According to r2SCAN, ErMgIn (P-62m) has a mean atomic volume of 24.7 Å3/atom.
At the optB86b-vdW level, SrY2S2F4 (I4mm) shows a mean atomic volume of 16.6 Å3/atom.
According to PBEsol, ScTaO4 (scandium tantalate) (Cmmm) has a mean atomic volume of 11.8 Å3/atom.
At the r2SCAN+rVV10 level, shandite-type Ni3Pb2Se2 (R-3m) shows a mean atomic volume of 18.5 Å3/atom. Experimentally, it has a volume of 18.59 Å³/atom (diffraction).